Benchmark for double perovskite Ba2MnWO6 (Fm-3m)

Highest zone-center phonon (calculated without LO-TO splitting)
- calculated, PBEsol+U: 814 cm⁻¹
- calculated, r2SCAN+U: 815 cm⁻¹
- experiment: 810 cm⁻¹ (powder, Raman)